When AgSc5S8 (F-43m) is calculated with r²SCAN, the bulk modulus is 76 GPa.

When a neutral Va_La center in LaRbSe2 (No. 166) (La-rich growth conditions) is calculated with r2SCAN+rVV10, the formation energy is 9.35 eV.

When the (114) surface plane of Ga2Ni5Sb (No. 139) (slab: large) is calculated with RPBE, the adsorption energy of H by RPBE is -0.566 eV.

When AlS (R-3m) is calculated with r2SCAN+rVV10, the volume is 23.5 Å³/atom.

When Ni2HfSi (Pnma) is calculated with r²SCAN, the density is 10.07 g/cm³, the energy above competing phases is 47 meV/atom, the cohesive energy is 5.84 eV/atom and the states at Fermi level is 0.45 per eV per atom.

We ran HSE06 on Al2ZnGeN4 (No. 31) and found that its magnetic moment is 0.00 μB/atom.

We ran r2SCAN+U on zincite (ZnO) and found that its bulk modulus is 150 GPa. Measurements on it find a bulk modulus of 141.4 GPa.

When alpha′-Ga2S3 (No. 9) is calculated with r2SCANh, the computed least direct gap is 3.00 eV, the density is 3.57 g/cm³ and the energy above competing phases is -33 meV/atom. Experimentally, it has a band gap of 3.4 eV and a density of 3.7 g/cm³ (monoclinic, 298 K).

We ran the study of adsorption in HSE06+D4 (starting from r2SCAN's structures) on the (001) surface plane of SnBeAg2Te4 (No. 121) and found that its adsorption energy of CO by HSE06+D4 is -0.29 eV.

We ran r2SCAN+rVV10 on Co2Y5B6 (No. 166) and found that its formation energy is -0.53 eV/atom.

When Zn3Rh4Sb (No. 139) is calculated with r²SCAN, the adsorption energy of O by r2SCAN is 0.70 eV, the adsorption energy of CO by r2SCAN is -2.11 eV and the adsorption energy of O less that of CO by r2SCAN is 2.812 eV.

We ran r2SCAN+rVV10 on the (10-1) surface plane of GdNa3Br6 (No. 14) and found that its surface energy is 0.28 J/m2.

We ran r2SCAN+U+rVV10 on calcite-type FeBO3 and found that its volume is 8.9 Å³/atom. In experiments on it, the volume is 8.95 Å³/atom (diffraction).

We ran r²SCAN on the (11-26) surface plane of Zr3N (No. 167) and found that its work function is 3.15 eV.

We ran r2SCAN+rVV10 on InCu2Sr2 (No. 71) and found that its volume is 25.1 Å³/atom.

We ran r²SCAN on the (10-14) surface plane of Mo2O3 (No. 167) and found that its surface energy is 2.28 J/m2.

We ran r²SCAN on a Zn_i center in MoVC (No. 156) and found that its change of the cell's net moment with one Zn atom added is 0.00 μB.

We ran r²SCAN on Mo3Ta3N4 (No. 99) and found that its bulk modulus is 331 GPa.

When chalcopyrite GaAgSe2 (No. 122) (start: HSE06) is calculated with GW (G0W0 from HSE06), the computed band gap is 1.84 eV. As measured, GaAgSe2 (I-42d) has a band gap of 1.83 eV (chalcopyrite, 300 K).

When Ga16FeBi7S32 (No. 79) is calculated with r2SCANh (remark: the magnetic order is undecided), the largest atomic moment is 3.73 μB and the magnetisation is 0.04 T.

We ran r²SCAN on Ni2ZrGe (P21/c) and found that its density is 8.19 g/cm³, its energy above competing phases is 69 meV/atom, its cohesive energy is 5.32 eV/atom and its states at Fermi level is 0.41 per eV per atom.

We ran r2SCAN+rVV10 on Ga2SbTe3 (No. 71) and found that its computed band gap is 0.00 eV.

We ran r²SCAN on Ir4Ni (No. 87) and found that its shear modulus is 186 GPa and its Young's modulus is 472 GPa.

When Al4Ti2Hf (No. 139) is calculated with r²SCAN, the shear modulus is 79 GPa and the Young's modulus is 195 GPa.

We ran DD-RSH-CAM with spin-orbit coupling on InNaGeSe4 (No. 14) and found that its computed band gap is 3.19 eV.

When ReLu2C2 (No. 62) is calculated with r²SCAN, the magnetic moment is 0.00 μB/atom.

When YCuSi (P63/mmc) is calculated with r²SCAN, the spin polarisation of the current, negative for the minority spin is 0.00 %, the lowest plasma frequency of any direction is 2.12 eV, the highest plasma frequency of any direction is 3.16 eV, the resistivity times mean free path is 27.1 10⁻¹⁶ Ω m², the resistivity times mean free path, along the best axis is 24.6 10⁻¹⁶ Ω m² and the resistivity times mean free path, along the worst axis is 33.8 10⁻¹⁶ Ω m².

We ran r2SCAN+rVV10 on an Al_i center in Cd5Te4Se (No. 156) (remark: with one Cd atom pushed out of its site, may include the filling of a band) and found that its voltage for one added Al atom is -0.57 V.

When TaCuO3 (No. 167) is calculated with TASK, the computed band gap is 1.03 eV. Experiment gives TaCuO3 (R-3c) a band gap of 2.23 eV (powder, diffuse reflectance).

When a Zn_i center in SnMgN2 (No. 33) is calculated with r²SCAN (remark: with one Mg atom pushed out of its site), the binding energy of one added Zn atom is -4.35 eV, the voltage for one added Zn atom is -2.17 V and the volume that one added Zn atom takes up is 15.1 Å³.

When a Co_Sn center in SnBe2GeP4 (No. 82) is calculated with the study of a defect (r2SCAN, against HSE06's band edges), the defect's formation energy in mid-gap, under the growth that favours it is 1.80 eV and the defect's formation energy in mid-gap on its cheapest site, under the growth that favours it is 1.80 eV.

We ran r²SCAN on CdAg2GeTe2Se2 (No. 5) and found that its volume is 29.1 Å³/atom.